First-principles data

At the rVV10 level, Cl2HfSe2 (P-1) shows a minimum optical phonon frequency ω_min at the Γ point (imaginary modes negative) of 64.59 cm⁻¹.
According to PET-MAD-S 1.6 (machine-learned potential), FPtSr (R-3m) (remark: without LO-TO splitting) has a top zone-centre optical mode of 290 cm⁻¹.
At the PBEsol level, α-H2Mg (at 1.5 GPa) shows an elastic tensor component C33 of 141.5 GPa, an elastic tensor component C44 of 38.39 GPa, a Poisson's ratio (Hill) of 0.267, a speed of sound (longitudinal, polycrystalline) of 8.160 km s⁻¹, an isotropic aggregate V_S of 4.601 km s⁻¹ and a Θ_D (elastic) of 713.9 K.
At the r²SCAN level, AcAgOSe (P4/nmm) (+0.5% biaxial strain in the (110) plane) shows a minimum optical phonon frequency ω_min at the Γ point (imaginary modes negative) of 39.75 cm⁻¹, a mean high-frequency relative permittivity of 6.331 and a long-wavelength index of refraction (isotropic average) of 2.516.
According to HSE06+D3, SiH3I (Pmn21) has a density of 2.390 g/cm^3, a mean distance to the closest neighbouring atom of 1.671 Å, an a-axis length of 7.425 Å, a lattice parameter b of 6.306 Å, a cell length c of 4.689 Å and a first-shell ⟨d⟩ at the I site of 2.442 Å.
At the HSE06 level, CdSTe2Zn2 (I-4m2) (-3% uniaxial strain along [001]) shows a calculated energy band gap of 1.81 eV.
At the SevenNet-l3i5 (machine-learned potential) level, As2Cd2O8Sr (R-3) shows a formation energy from the elements of -1.54 eV atom⁻¹.
According to PBEsol, MgO6Sb2 (P-31m) (remark: doubtful: two programs disagree under PBEsol) has a formation energy from the elements of -1.75 eV atom⁻¹. Measurements on MgO6Sb2 (P42/mnm) find a formation enthalpy of -1733 kJ/mol (at 298 K, from the Gibbs energy and entropy).
According to TASK, Br6CsIn2La (R3) has a calculated energy band gap of 3.64 eV.
According to PBEsol, AlAsIn2P2 (P3m1) (+0.5% biaxial strain in the (0001) plane) has an atomic volume of 24.7 A^3/atom.
According to PET-MAD-S 1.6 (machine-learned potential), ordered In0.25Al0.75P0.5Sb0.25As0.25 (Amm2) (at 3 GPa) (remark: without LO-TO splitting) has a top zone-centre optical mode of 413 cm⁻¹.
At the LDA level, GaAl4P5 (I-4m2) shows a formation energy from the elements of -0.56 eV atom⁻¹.
At the rVV10 level, ordered Sn0.75Ge0.25S0.5Se1.5 (P3m1) (+0.8% biaxial strain in the (0001) plane) shows a ΔE vs. the undeformed cell of 1.034 meV per atom and a mean in-plane stress σ_∥ (positive = tensile) of 0.767 GPa.
According to HSE06, CO3Sr (C2/m) (on the lattice of BaCO3) has a calculated energy band gap of 5.41 eV.
According to r2SCAN+SOC, C4Si3W (Amm2) has an atomic volume of 11.1 A^3/atom.
According to PBEsol+DMFT, SrRh2As2 (I4/mmm) has a largest long-lived d-shell local moment in the paramagnetic state of 0.087 μB, a largest instantaneous d-shell magnetic moment of 1.208 μB and a mass enhancement factor of 1.088.
According to HSE06, As2GeMgO8 (C2/m) has a calculated minimum vertical band gap of 3.982 eV.
At the HISS level, BaGe2O5 (P-1) shows a calculated energy band gap of 5.12 eV.
At the LDA level, PtRu (Pmma) shows an electronic density of states near the Fermi level (within about 0.2 eV) of 1.495 states/eV per atom and an avg. Fermi velocity v_F of 3.172 10⁵ m/s.
According to MACE-MPA-0 (machine-learned potential), Ni2Te (P63/mmc) (remark: without LO-TO splitting) has a top zone-centre optical mode of 211 cm⁻¹.
According to HSE06, β-WB (Cmcm) (-1.2% uniaxial strain along [010]) has an atomic volume of 10.2 A^3/atom. As measured, unstrained WB (I41/amd) has a volume of 10.27 Å³/atom (diffraction).
According to AM05, Sr2BiH2 (I4/mmm) (on the lattice of Sr2BiF2) has an electronic density of states near the Fermi level (within about 0.2 eV) of 0.159 states/eV per atom.
According to HSE06, AsKNaRb (P63mc) (remark: without LO-TO splitting) has a top zone-centre optical mode of 155 cm⁻¹.
At the r²SCAN level, In2HfN3 (P-3m1) (remark: without LO-TO splitting) shows a top zone-centre optical mode of 428 cm⁻¹.
At the HSE12 level, BiFeV (P63/mmc) (remark: doubtful: the cell isn't fully relaxed; without LO-TO splitting) shows a top zone-centre optical mode of 227 cm⁻¹.
According to r2SCAN+D3(BJ), O3TiZn (Cmc21) (+3% uniaxial strain along [010]) has a mean high-frequency relative permittivity of 5.519 and a long-wavelength index of refraction (isotropic average) of 2.349.
According to PBEsol+D3(BJ), Rb2AgAlCl6 (Fm-3m) has an atomic volume of 24.4 A^3/atom.
According to r²SCAN, InS2Ta (P-6m2) (+1.2% uniaxial strain along [0001]) has a basal-plane resistivity scaling figure of merit (ρ_0λ) of 17.60 10⁻¹⁶ Ω m², a (ρλ)_c of 35.47 10⁻¹⁶ Ω m², a ΔE vs. the undeformed cell of 1.321 meV per atom and an applied uniaxial stress (σ > 0 for tension) of 1.481 GPa.
At the r2SCAN+D3(BJ) level, HfSe4Sn (C2/m) (on the lattice of HfSnS4) shows a minimum optical phonon frequency ω_min at the Γ point (imaginary modes negative) of 43.84 cm⁻¹.
According to r2SCAN+rVV10, BrF2K3 (Immm) (+1.5% uniaxial strain along [100]) has a ΔE vs. the undeformed cell of 0.379 meV per atom and an applied uniaxial stress (σ > 0 for tension) of 0.328 GPa.
According to PBEsol, GeLi2Se3 (Imm2) has a formation energy from the elements of -0.75 eV atom⁻¹.
According to AM05, AgGaV (P4/nmm) (remark: doubtful: it includes the strain energy of another functional's geometry) has a formation energy from the elements of -0.14 eV atom⁻¹.